First-principles data

PBEsol+DMFT gives CoGdPb$_5$ (P4/mmm) (+1% biaxial strain in the (001) plane) (remark: 4f levels left out) a calculated band gap of 0.0 eV.
GFN1-xTB (tight binding) gives WSSe (P-6m2) (P-6m2 order with 0% unlike pairs) (remark: doubtful: it relaxed to a cell whose proportions differ from the given one's by over 8%) a volume of 18 Å³/atom.
DFT-PBEsol gives FeCoPd4Si10 (C2/m) a mean distance from the Si site to its first shell of neighbours of 2.584 Å.
DFT (r2SCAN) gives LiMoO$_4$Rb (P6$_3$) (remark: doubtful) a hole mass (harmonic mean over directions) of 5.270 m_e.
DFT (r2SCAN) gives Ti3MoSi4C8 (R3m) a density of states within about 0.4 eV of the Fermi level of 0.220 states/eV per atom.
hybrid DFT (HSE06) gives AgF$_2$LiPb$_2$Te$_2$ (P$\bar{4}$m2) a calculated band gap of 1.5 eV.
hybrid DFT (HSE06) predicts that Al2Te3 (Imm2) has a lattice constant a of 4.182 Å, a lattice constant b of 12.66 Å, a lattice constant c of 6.144 Å, a density of 4.460 g/cm³ and a mean distance to the nearest neighbour of 2.592 Å. Measurements on Al2Te3 (hexagonal) find a density of 4.5 g/cm³ (298 K).
WC gives Ag$_4$In$_3$Ni (P2/m) (+1% biaxial strain in the (100) plane) a calculated band gap of 0.0 eV.
SCAN predicts that TlSe-type In$_{0.5}$Ga$_{0.5}$Se (started as I4cm) (remark: doubtful: it includes the strain energy of another functional's geometry) has an energy relative to the I4/mcm structure of -48.15 meV/atom.
DFT (r2SCAN) predicts that GdPdSn (P$\bar{6}$2m) (on the lattice of GdPdAl) has a density of states within about 0.2 eV of the Fermi level of 0.421 states/eV per atom, a spin polarisation near the Fermi level of 7.05 %, a shear modulus (Hill average) of 52.41 GPa, a Young's modulus (Hill average) of 140.6 GPa, an elastic constant C11 of 225.4 GPa and an elastic constant C12 of 100.4 GPa.
DFT-PBEsol predicts that SnTi$_7$ (I4/mmm) has a transverse speed of sound in a polycrystal of 2.140 km/s and an elastic Debye temperature of 279.7 K.
HSE03 gives Cu$_2$Pd$_3$W (P4/mmm) (+1% biaxial strain in the (001) plane) a density of states within about 0.2 eV of the Fermi level of 0.427 states/eV per atom.
DFT (r2SCAN) gives Ca3RhCu (P21/m) (+1.6% biaxial strain in the (100) plane) an energy relative to the unstrained cell of 2.559 meV/atom and a mean in-plane stress, positive in tension of 1.072 GPa.
hybrid DFT (HSE06) predicts that ferberite (FeWO4) (P2/c) (+2.25% biaxial strain in the (001) plane) has a largest spin moment on one atom of 3.687 μB. As measured, FeWO4 (P2/c) has an ordered moment of 4.75 μB (for Fe, at 30 K, by neutron diffraction, on a powder).
DFT (LDA) gives NbWMo2Si2Ge6 (Imm2) a calculated band gap of 0.0 eV.
rVV10 predicts that C$_{10}$H$_{22}$MnN$_4$O$_{16}$P$_4$ (P$\bar{1}$) (at 2.5 GPa) has a lowest optical phonon at the zone centre (negative if imaginary) of 63.95 cm⁻¹.